triclinic Li3Sr2IrO6 (P-1, no. 2) / DFT-r2SCAN / V/N 12.5 A^3/atom
rhombohedral Ba2HfTaS6 (R-3m, no. 166) / DFT-r2SCAN / V/N 24.3 A^3/atom
Co4Ga (P-1) / DFT-r2SCAN / V/N 11.4 A^3/atom
tetragonal ThMn4Al8 (I4/mmm, no. 139) / DFT-r2SCAN / V/N 16.0 A^3/atom
monoclinic Tl5InO4 (C2/m, no. 12) / r2SCAN+rVV10 / V/N 19.9 A^3/atom
trigonal CsNaCeCl6 (P-31c, no. 163) / r2SCAN+rVV10 / V/N 35.7 A^3/atom
Tl2ICl (R3m) / r2SCAN+rVV10 / V/N 36.6 A^3/atom
monoclinic C8H4Br2O2 (C2/c, no. 15) / r2SCAN+rVV10 / V/N 12.7 A^3/atom [measured: volume 13.29 Å³/atom (200 K, diffraction)]
Na2O2·8H2O (C2/c) / r2SCAN+rVV10 / V/N 7.8 A^3/atom
rhombohedral MnO2 (R-3m, no. 166) / r2SCAN+U+rVV10 / V/N 10.5 A^3/atom [measured: MnO2 (P42/mnm): volume 9.24 Å³/atom (diffraction)]
orthorhombic Ti3InC (Cmcm, no. 63) / DFT-r2SCAN / V/N 15.4 A^3/atom
LaCo2Ga9 (P6/mmm) / DFT-r2SCAN / V/N 16.9 A^3/atom
triclinic Na2MnU2(C2O4)6·4H2O (P-1, no. 2) / r2SCAN+U / V/N 11.1 A^3/atom
V5Mo5Si6 (Amm2) / DFT-r2SCAN / V/N 13.5 A^3/atom
C12H8MnN6O5 (P-1) / r2SCAN+rVV10 / V/N 9.8 A^3/atom
orthorhombic SrLaIn (Pnma, no. 62) / DFT-r2SCAN / V/N 35.0 A^3/atom